Simulation summary

cubic UN / optB88-vdW / mean atomic volume: 14.5 Å^3/atom; vs measured: volume = 14.62 Å³/atom (diffraction)
PtSe2 in P-3m1 / PBE+D3 / E$_f$: -0.38 eV atom⁻¹
NbF$_5$ in C2/m, no. 12 / HSEsol (remark: it relaxed far from the starting structure) / computed minimum direct energy gap: 7.24 eV
KY(TeO$_3$)$_2$ in Pnma, no. 62 / B3LYP / computed band-gap energy: 5.00 eV
wurtzite CdS / LAK / E$_f$: -0.93 eV atom⁻¹; vs measured: formation enthalpy = -162 kJ/mol (α (hexagonal), 298 K)
BaGa2Si2O8 in C2/c / DFT-HSE06 / lattice parameter a: 13.527 Å / cell parameter along the b axis: 13.287 Å / c: 8.758 Å / unit cell parameter beta: 100.74 °
matlockite-type PbBrF / DFT (LDA) / isotropic shear modulus: 21.6 GPa / polycrystalline elastic modulus E: 57.6 GPa / aggregate Poisson's ratio: 0.333 / c$_{11}$: 90.1 GPa / c$_{12}$: 50.5 GPa / c$_{13}$: 47.4 GPa
PbFe$_{12}$O$_{19}$ in P6$_3$/mmc, no. 194, geometry: r2SCAN+U / r²SCAN with its own U and V / local spin moment on Fe: 4.02 μB